First-principles data

r2SCAN gives SrSi (strontium monosilicide) (R-3m, rhombohedral) a volume of 30.6 Å³ per atom. When SrSi (Cmcm) is measured, the volume is 27.64 Å³/atom (diffraction). PBEsol predicts that hexagonal diplatinum silicide has a lowest optical phonon at the zone centre (negative if imaginary) of 46.72 cm⁻¹.